First-principles data

Within DFT (PBE), Si₄Ge₂CSn (Cm) is found to have an excess enthalpy over a mechanical mixture of P3m1 Si₄Ge₃Sn and P3m1 Si₄C₃Sn of 67.72 meV atom⁻¹.
the (100) FeB-type HfSi surface (Pnma) (slab thickness = 6.8 Å) was studied in WC, where its work function φ equals 2.91 eV.
Within PBE+D3(BJ), In substituting for Al (site 3 of 4) in Al4P3As (R3m) (1 in 16) (remark: doubtful: it includes the strain energy of another functional's geometry) is found to have an energy of substitution of 0.88 eV.
the (111) LaB₆ surface (Pm-3m) (slab thickness = 11.9 Å) was studied in DFT (PBEsol), where its average distance from each atom to its closest neighbor equals 1.832 Å, its separation of the film's two opposite outermost atomic planes equals 10.26 Å and its shortest interatomic contact equals 1.614 Å.
Within PBE+D3(BJ), Cl substituting for S (next to 3 W) in MoWS4 (P-6m2) (1 in 16) is found to have an a-axis lattice constant of 3.145 Å, a lattice parameter c of 12.10 Å, an average of the 3 shortest interatomic distances from the doping site of 2.509 Å and a volume change per atom of -0.369 %.
Within PW91, neutral Va_Ti in TiHfPb₂O₆ (P4mm) (relative to the pure elements, supercell of 40 atoms) (remark: doubtful: it includes the strain energy of another functional's geometry) is found to have an energy of formation of 12.70 eV.
Within DFT (LDA), WMoV₄O₁₆ (C2) is found to have a mean atomic volume of 12.3 Å³/atom.
Bi_Pb in PbGeSTe (R3m) (on 1 of 7 sublattice sites) was studied in DFT (PBEsol) (remark: doubtful), where its energy of substitution equals 1.03 eV.
the (11-20) GaInP₂ surface (P3m1) (slab thickness = 8.1 Å) was studied in HSE06@PBE, where its ionization potential equals 5.83 eV.
ReMo (R-3m) was studied in DFT (PBE), where its a-axis lattice constant equals 2.794 Å, its lattice parameter c equals 13.72 Å, its density ρ equals 15.16 g/cm³, its average distance from each atom to its closest neighbor equals 2.794 Å and its shortest interatomic contact equals 2.794 Å.
Within DFT (PBEsol), neutral Va_O in rutile IrO₂ (24 atoms per supercell) is found to have an average outward displacement of the defect's nearest neighbors of -0.133 Å and a largest displacement magnitude among host-lattice atoms of 0.208 Å.
Within vdW-DF, the (100) surface of La2Ni2In (P4/mbm) (3.8 Å film) is found to have a density of states within about 0.2 eV of the Fermi energy of 0.760 states/eV per atom.
Measurements on Te (P3121) find a work function of 4.95 eV. Within hybrid DFT (HSE06), the (0001) trigonal Te surface (slab thickness = 4.0 Å) is found to have a work function φ of 4.08 eV.
Within MACE-MPA-0 (machine-learned potential), the (010) In₂Cu₃ScO₆ surface (C2/m) (slab thickness = 4.9 Å) is found to have a γ_surf of 0.92 J/m^2.
HfTiN2 (P4/mmm) was studied in DFT (r2SCAN), where its formation energy per atom equals -1.97 eV/atom.
Pb_In in L12 InAg₃ (on 1 of 8 sublattice sites) was studied in DFT (PBEsol), where its energy of substitution equals 0.72 eV.